Within PBEsol, ZrTaC2 (R-3m) is found to have a formation energy of -0.85 eV/atom.
Within HSE06@PBE, monoclinic ZrCl4 (P2/c, no. 13) is found to have a calculated band gap of 5.18 eV.
hexagonal LiRuN (P63mc, no. 186) was studied in PBE (remark: without LO-TO splitting), where its highest zone-center phonon equals 619 cm-1.
tetragonal FeCo3PtNi3 (P-4m2, no. 115) (uniaxially strained by +0.8% along [001]) was studied in PBEsol, where its mean transverse strain equals -0.306 %.
Within PBE, trigonal In6P5As (P3m1, no. 156) is found to have a density of 4.719 g/cm³, a mean distance to the nearest neighbour of 2.590 Å, a lattice constant a of 4.231 Å, a lattice constant c of 20.85 Å and a mean distance from the In site to its 4 nearest neighbours of 2.596 Å.
Sc5BN6 (P3m1) was studied in HSE06, where its calculated smallest direct gap equals 2.796 eV.
Within revPBE, fluorite-type CoSi2 is found to have a density of states within about 0.2 eV of the Fermi level of 0.359 states/eV per atom and a mean Fermi velocity of 7.239 10⁵ m/s.
In experiments on C (Fd-3m), the volume is 5.67 Å³/atom (303 K, diffraction). Within GFN1-xTB (tight binding), rhombohedral C (R-3m, no. 166) is found to have a volume of 8.6 Å³/atom.
Within PBE, tetragonal Pb2SnTiO6 (P4/mmm, no. 123) is found to have a hole mass (harmonic mean over directions) of 0.454 m_e.
rhombohedral ordered LiTa0.5Nb0.5O3 (R-3, no. 148) (at a pressure of 6 GPa) was studied in PBEsol, where its hole mass (harmonic mean over directions) equals 1.596 m_e.
thortveitite-type Ca2As2O7 was studied in PBEsol, where its electron effective mass equals 0.52 m_e.
A two-dimensional structure of VNbS4 was studied in LDA, where its work function equals 6.24 eV.
Within PBE+U, EuAg2Te2 (Pnma) is found to have a largest spin moment on one atom of 6.750 μB.
Within SevenNet-0 (machine-learned potential), monoclinic Mg2Zn5O7 (Cm, no. 8) ((001) biaxial strain, ε = -1.2%) is found to have an energy relative to the unstrained cell of 2.337 meV/atom and a mean in-plane stress, positive in tension of -2.529 GPa.
Within PBE, trigonal ZnGeN2 (P3m1, no. 156) (uniaxial strain ∥ [11-20]: +2.4%, transverse dimensions constant) is found to have an energy relative to the unstrained cell of 4.344 meV/atom and a uniaxial stress, positive in tension of 5.593 GPa.
Within r2SCAN, Al2PAs (Cm) is found to have a formation energy of -0.69 eV/atom.
cubic ordered Rb0.75Cs0.25Cl0.75I0.25 (Pm-3m, no. 221) (uniaxially strained by +2% along [110]) was studied in PBE, where its volume equals 43.9 Å³/atom.
Within r2SCAN+rVV10, Ti4Co5Ni (P4/mmm) (remark: doubtful) is found to have a density of states within about 0.2 eV of the Fermi level of 0.751 states/eV per atom and a largest spin moment on one atom of 1.395 μB.
hexagonal Sc2AlAs3 (P-6m2, no. 187) was studied in PBEsol, where its formation energy equals -0.88 eV/atom.
Within PBE, tetragonal CrFeCuIn (P4mm, no. 99) (at a pressure of 2 GPa) (remark: not the ground state) is found to have a density of states within about 0.2 eV of the Fermi level of 0.861 states/eV per atom, a mean Fermi velocity of 2.055 10⁵ m/s, a spin polarisation near the Fermi level of -38.51 % and a largest spin moment on one atom of 2.957 μB.
Within PBEsol, rhombohedral LiOH (R3m, no. 160) is found to have a lowest optical phonon at the zone centre (negative if imaginary) of 365.5 cm⁻¹ and a mean electronic relative permittivity of 2.618.
MoMn (Cmmm) (+1% uniaxial strain along [100]) was studied in MS2, where its calculated band gap equals 0.00 eV.
As measured, GaP (F-43m) at ambient pressure has a hole mass of 0.5 m_e (298 K). rhombohedral GaP (R-3m, no. 166) (at a pressure of 8 GPa) was studied in PBE, where its hole mass (harmonic mean over directions) equals 0.251 m_e.
When BN (hexagonal (h-BN), P63/mmc) is measured, the smallest direct gap is 6.4 eV (film, 300 K, photocurrent spectroscopy). Within r2SCAN+rVV10, h-BN (P63/mmc) (-1.5% biaxial strain in the (0001) plane) is found to have a calculated smallest direct gap of 4.273 eV.
Within optB88-vdW, Mg5ZnO6 (Cmmm) (at 2.5 GPa) is found to have a hole mass (harmonic mean over directions) of 0.846 m_e.
trigonal ordered HgS0.5Se0.5 (P3m1, no. 156) ((0001) biaxial strain, ε = -1.2%) was studied in PBE, where its lattice constant a equals 4.276 Å, its lattice constant c equals 21.46 Å, its density equals 7.511 g/cm³, its mean distance to the nearest neighbour equals 2.619 Å, its shortest distance from Hg to its first shell of neighbours equals 2.577 Å and its longest distance from Hg to its first shell of neighbours equals 2.706 Å.
AuMnSb (P4/nmm) was studied in vdW-DF2, where its calculated band gap equals 0.00 eV.
tetragonal CdSnO2 (P4mm, no. 99) was studied in vdW-DF2, where its volume equals 20.7 Å³/atom.
scacchite (MnCl2) (R-3m) was studied in rSCAN (remark: not the ground state), where its largest spin moment on one atom equals 4.480 μB.
Within MS2, TiSiN2O (P21) (+1.5% biaxial strain in the (001) plane) is found to have a calculated smallest direct gap of 2.758 eV.
Experimentally, unstrained NbCrN (P4/nmm) has a volume of 11.36 Å³/atom (diffraction). Within PBE, tetragonal NbCrN (P4/nmm, no. 129) ((001) biaxial strain, ε = -1.2%) is found to have a volume of 11.0 Å³/atom.
trigonal Ga5AlN6 (P3m1, no. 156) ((10-10) biaxial strain, ε = -1.2%) was studied in PBEsol, where its calculated band gap equals 2.00 eV.